Calculated properties

Within HSE, lead mercury oxide (PbHg₂O₄) (space group No. 12) is found to have a computed lowest direct bandgap of 1.46 eV and a bandgap calculated with spin–orbit coupling (SOC) of 0.95 eV.
scandium molybdenum oxide (Sc₂MoO₆) (space group No. 150) was studied in r²SCANh, where its mean atomic volume equals 12 Å3/atom.
Within r²SCAN+U, rutile-type CrO₂ is found to have a K0 of 244 GPa. Measurements on CrO2 (P42/mnm) find a bulk modulus of 235 GPa (powder, high-pressure X-ray diffraction).
Within r²SCAN, ZrGe4O10 (space group P-1) is found to have a K0 of 238 GPa.
Within r²SCAN, intermetallic V₆Mo₅Ir (space group No. 71) is found to have a D_calc of 9.56 g/cm3, an energy above the convex hull of competing phases of 7 meV atom⁻¹, a cohesion energy of 5.53 eV atom⁻¹ and a N(EF) of 0.51 per eV per atom.
GdZnSi3 (space group Cmmm) was studied in r²SCAN+rVV10, where its maximum atomic magnetic moment μ_max equals 7.08 Bohr magnetons, its magnetic polarization J equals 0.00 T, its abs(P(EF)) equals 0.00 % and its energetic preference for ferromagnetism over the lowest-lying alternative ordering equals -27 meV per magnetic atom.
AuSe2 (space group P21/c) was studied in HSE, where its mean atomic volume equals 29 Å3/atom.
Within Ziman's formula (on r²SCAN's electron-phonon coupling, with PBEsol's spin-orbit correction), HfNbInC (space group P-6m2) (spin-orbit: if heavy) is found to have a r2SCAN phonon-limited temperature coefficient of resistivity α at room temperature with any correction for spin-orbit coupling of 0.385 % per K.
Within r²SCAN, harmonic, Ti₂CSb (space group No. 194) is found to have a softest optical mode frequency at the Γ point (r2SCAN, negative for an unstable mode) of 80 cm⁻¹, a r2SCAN wavenumber of the highest optical mode at Γ excluding the non-analytical term of 586 cm⁻¹, a r2SCAN minimum phonon frequency ω_min over cell-doubling modes (< 0 if imaginary) of 48 cm⁻¹, a frequency of the most unstable phonon mode from r2SCAN (negative, or 0 if all modes are stable) of 0 cm⁻¹, a max. phonon freq. (r2SCAN) of 586 cm⁻¹ and an average phonon frequency (r2SCAN) of 288 cm⁻¹.
Within r²SCAN, yttrium gallium phosphide (Y₂GaP) (space group No. 63) is found to have an elastic shear modulus of 50 GPa and an E of 124 GPa.
PtBiSb (space group P213) was studied in r²SCAN, where its D_calc equals 11.94 g/cm3, its energy above the convex hull of competing phases equals 12 meV atom⁻¹, its cohesion energy equals 3.89 eV atom⁻¹ and its N(EF) equals 0.18 per eV per atom.
NaSbTe₂ (space group No. 166) was studied in r²SCAN with independent particles and HSE06's gap, where absorption reaches 1 per μm (remark: by direct transitions alone, 0.33 eV above the indirect gap), where its photon energy at which the absorption coefficient reaches 1 μm⁻¹ equals 1.53 eV.
intermetallic SmFeAl₄ (space group No. 11) was studied in r²SCAN, where its mean atomic volume equals 18 Å3/atom.
mcbirneyite (Cu₃V₂O₈) was studied in r²SCANh, where its computed lowest direct bandgap equals 2.61 eV, its D_calc equals 4.52 g/cm3 and its energy above the convex hull of competing phases equals 2 meV atom⁻¹. When it is measured, the density is 4.5 g/cm³ (mcbirneyite, calculated from X-ray cell).
Within r²SCAN, the (110) surface of Zn2As2O7 (space group C2/m) is found to have an ionization potential (IP) of 8.1 eV.
Within r²SCAN+DMFT at 600 K, LiTi₂O₄ spinel (double counting: following, kelvin: 600) is found to have a magnetic-ion contribution to the states at the poorer edge of the DMFT gap (0 if there is no gap or a wide band sets it) of 0.00 %.
Within a learned potential, at 300 K with vibrations, on a structure that the potential relaxed and DFT didn't, NaCl-type YSe is found to have a finite-temperature volume V at room temperature (MLIP, vibrations included) of 23.42 Å3/atom. In experiments on it, the volume is 23.76 Å³/atom (diffraction).
The (10-2) surface of ScV3O9 (space group P21/m) was studied in r²SCAN, where its γ_surf equals 0.5 J/m^2.
calcium molybdenum oxide (CaMo₅O₈) (space group No. 14) was studied in HSE, where its formation enthalpy equals -2.0 eV atom⁻¹.
titanium niobium carbide (TiNb₅C₅) (space group No. 12) was studied in r²SCAN with the coupling to phonons, where its r2SCAN electronic specific heat coefficient γ, including any spin-orbit correction equals 12.49 mJ/(mol K²).
BaTeS₃ (space group No. 62) was studied in HSE, where its computed lowest direct bandgap equals 3.00 eV, its D_calc equals 4.11 g/cm3 and its energy above the convex hull of competing phases equals -41 meV atom⁻¹.
Within r²SCAN, 6H-SiC is found to have an a-axis lattice thermal conductivity at room temperature (r2SCAN, phonon BTE) of 420.59 W m⁻¹ K⁻¹, a BTE-calculated b-direction phonon thermal conductivity κph at room temperature in r2SCAN of 420.59 W m⁻¹ K⁻¹, a lattice thermal conductivity along the c axis at room temperature (BTE, r2SCAN) of 267.30 W m⁻¹ K⁻¹, a phonon MFP at 50% of cumulative κL at room temperature from the Boltzmann transport equation with r2SCAN of 640.1 nm, a direction-averaged phonon thermal conductivity of the isotopically pure crystal at room temperature from the Boltzmann transport equation with r2SCAN of 416.91 W m⁻¹ K⁻¹ and a proportion of heat-carrying phonon scattering due to four-phonon interactions in an r2SCAN BTE calculation at room temperature of 1.1 %. In experiments on it, the thermal conductivity is 490 W/(m K) (6H, single crystal, in the basal plane, 300 K, high purity) and the thermal conductivity is 273 W/(m K) (6H, single crystal, along c, 300 K, semi-insulating).
aluminum selenide (Al₁₁Se₁₆) (space group No. 115) was studied in r²SCAN, where its D_calc equals 4.42 g/cm3, its energy above the convex hull of competing phases equals 63 meV atom⁻¹, its cohesion energy equals 3.90 eV atom⁻¹ and its N(EF) equals 0.11 per eV per atom.
Within HSE, GeAsN₃ (space group No. 4) is found to have a mean atomic volume of 13 Å3/atom.
Mn(SeO3)2 (space group P21/c) was studied in Boltzmann equation in the hybrid HSE06, where its HSE06 BTE fraction of phonon thermal conductivity arising from intermode tunneling at room temperature equals 2.18 % and its HSE06-BTE average phonon linewidth normalized by frequency at room temperature equals 1.16 %.
Within r²SCAN, the AgCuHgSiSe₄ (102) surface (space group No. 82) is found to have a γ_surf of 0.3 J/m^2.
Within r²SCAN+U, FeAlTeO₆ (space group No. 163) is found to have a net magnetic moment μ of 0.0 μB/atom.
the K₂TeO₃ (011̄1) surface (space group No. 147) was studied in r²SCAN (remark: perhaps lowered by a distortion), where its γ_surf equals 0.3 J/m^2.
the intermetallic MoPt (101) surface (space group No. 51) was studied in r²SCAN, where its γ_surf equals 2.9 J/m^2.
Within r²SCAN, A15 Nb3Os (space group Pm-3n) is found to have a √⟨v_F²⟩ of 4.74 10⁵ m/s, an a-axis plasma frequency of 4.84 eV, an ωp,b of 4.84 eV and an ωp,c of 4.84 eV.
Within r²SCAN+U+rVV10, gadolinium tungsten oxide (Gd₂W₄O₁₅) (space group No. 14) is found to have a formation enthalpy of -2.6 eV atom⁻¹.
Within HSE, Ca₃Se₂S (space group No. 9) is found to have a computed lowest direct bandgap of 4.15 eV and a bandgap calculated with spin–orbit coupling (SOC) of 4.05 eV.